A Sb dopant on a Pt site (site 1 of 3) in a sheet of Pt4SSe7 (1 of 8 replaced) was studied in DFT-PBE (remark: doubtful), where its work function equals 4.55 eV. Within HSE06@PBE, a (001)-oriented tetragonal CaSeO4 surface [I41/a, tetragonal] (5.8 Å thick) is found to have a calculated band gap of 5.66 eV. Within DFT-PBE, a neutral vacancy on the H sublattice (site 1 of 2) in a sheet of MgH4ZnO4 (20-atom simulation cell) is found to have a height between the outermost atoms of 4.038 Å, a mean outward shift of the defect site's first shell of neighbours of 0.073 Å and a largest shift of a host atom of 0.108 Å. A Ga dopant on a Ge site in tetragonal GeSi4C5 [I-4, tetragonal] (1 of 4 replaced) was studied in PET-OMAD-S (machine-learned potential), where its substitution energy equals 0.68 eV. Hg4SeTe3 [Cm] was studied in PET-OMat-S+D3(BJ) (machine-learned potential), where its formation energy equals -0.09 eV/atom. The (11-20) surface of BaCd2P2 [P-3m1] (6.7 Å film) was studied in HSE06@PBE, where its electron affinity equals 3.08 eV. Within TPSS, a (001) film of ScN (about 9 Å thick, with Y for the outermost Sc) is found to have an ionization potential of 2.11 eV. rhombohedral MgCoTi2O6 [R3, rhombohedral] was studied in rigid-ion Morse (force field), where its volume equals 10.6 Å³/atom. A sheet of rhombohedral Bi2Te2S [R-3m, rhombohedral] (2-layer stack) was studied in PBE+D3, where its calculated smallest direct gap equals 0.654 eV. Measurements on bulk Bi2Te2S (R-3m) find a band gap of 0.22 eV (polycrystal, from the Seebeck coefficient against temperature). Within DFT-r2SCAN, GeSi3O8 [C2] is found to have a volume of 14.3 Å³/atom. Within WC, the (001) surface plane of galena (PbS) [Fm-3m, cubic] (12.0 Å thick) is found to have a surface energy of 0.29 J/m2. cubic Ag2O was studied in DFT-PBE, where its density equals 6.914 g/cm³, its mean distance to the nearest neighbour equals 2.083 Å, its lattice constant a equals 4.810 Å and its mean distance from Ag to its 2 nearest neighbours equals 2.083 Å. In the lab, Ag2O (Pn-3m) shows a density of 7.318 g/cm³ (cuprite type, from cell volume) and a = 4.73 Å (cuprite type). A sheet of SnGeS2Se2 [Pm] (3 layers) was studied in PBE0@PBE (remark: doubtful), where its ionization potential equals 6.32 eV. a (010)-oriented monoclinic ZrTiSi2 surface [P21/m, monoclinic] (7.4 Å thick) was studied in BLYP (remark: doubtful: it includes the strain energy of another functional's geometry), where its surface energy equals 1.34 J/m2. a (100)-oriented tetragonal Cr2Tl surface [I4/mmm, tetragonal] (7.6 Å thick) was studied in vdW-DF-cx (remark: doubtful), where its density of states within about 0.2 eV of the Fermi level equals 0.847 states/eV per atom. Within DFT (LDA), a sheet of orthorhombic W2S3Se [Pmn21, orthorhombic] (2-layer stack) (remark: doubtful) is found to have an ionization potential of 5.08 eV.